DFT results

- ZnPt<sub>2</sub>ScCa [No. 119]: PBEsol volume 19.7 Å³ per atom
- ScBS3 [C2/m]: LDA volume 15.5 Å³ per atom
- Mo<sub>9</sub>Ti<sub>2</sub>Ta [No. 71]: EAM (force field) volume 16.0 Å³ per atom
- Cu<sub>8</sub>Ru [No. 139], under an applied pressure of 6 GPa: HSE06 volume 11.7 Å³ per atom
- Sn<sub>2</sub>Rh [No. 140]: PBEsol volume 19.4 Å³ per atom [measured: volume = 19.37 Å³/atom (diffraction)]
- Ga<sub>2</sub>CoSe<sub>4</sub> [No. 121], -1.5% isotropic strain within the (001) plane: HSE06 volume 23.8 Å³ per atom
- Al<sub>4</sub>P<sub>3</sub>As [No. 25]: PET-OMat-S (machine-learned potential) volume 21.5 Å³ per atom
- Zn<sub>3</sub>PdNi<sub>2</sub>Sc<sub>6</sub> [No. 65]: r2SCAN volume 17.4 Å³ per atom
- MoV<sub>3</sub>Si<sub>2</sub> [No. 65]: PET-OMAD-S (machine-learned potential) volume 13.1 Å³ per atom
- In<sub>3</sub>AuAs<sub>2</sub>Te<sub>2</sub> [No. 115], under an applied pressure of 6 GPa: PET-OMat-S (machine-learned potential) volume 28.9 Å³ per atom
- Ag<sub>2</sub>CaGeS<sub>4</sub> [No. 23], [100] axis strained uniaxially by -0.75%: HSE06 volume 22.4 Å³ per atom
- pyrite-type SiO2 [Pa-3], at 1.5 GPa: vdW-DF3-opt1 volume 7.4 Å³ per atom [measured: SiO2 (P3221) at ambient pressure: volume = 13.03 Å³/atom (diffraction)]
- TiTe3 [P4/mmm]: PBEsol volume 27.4 Å³ per atom
- SnGe8Pb3 [Pmm2], at 1 GPa: PBEsol volume 27.5 Å³ per atom
- AuRbS [No. 187]: MS2 volume 26.8 Å³ per atom [measured: AuRbS (Cmcm): volume = 29.63 Å³/atom (diffraction)]
- 9R perovskite barium metasilicate, -1.2% isotropic strain within the (11-20) plane: rigid-ion Morse (force field) volume 12.1 Å³ per atom
- Sn<sub>5</sub>Ge<sub>4</sub>Si [No. 44], under an applied pressure of 6 GPa: PBEsol volume 25.7 Å³ per atom
- PdSr<sub>3</sub>Ba<sub>2</sub> [No. 71], -2.4% isotropic strain within the (001) plane: r2SCAN+SOC volume 49.5 Å³ per atom
- CdCu<sub>2</sub>SiS<sub>2</sub>Te<sub>2</sub> [No. 5], [001] axis strained uniaxially by -1%: HSE06 volume 23.5 Å³ per atom
- SnGe [No. 164]: LDA volume 27.8 Å³ per atom
- Ga<sub>2</sub>SiO<sub>5</sub> [No. 63]: MACE-MPA-0 (machine-learned potential) volume 10.3 Å³ per atom
- WNbB [No. 63]: HSE06 volume 12.8 Å³ per atom
- SiGe [No. 187], under an applied pressure of 1.5 GPa: Tersoff (force field) volume 20.9 Å³ per atom
- Hg<sub>4</sub>Cd<sub>2</sub>Se<sub>3</sub>S<sub>3</sub> [No. 1]: PBEsol volume 26.8 Å³ per atom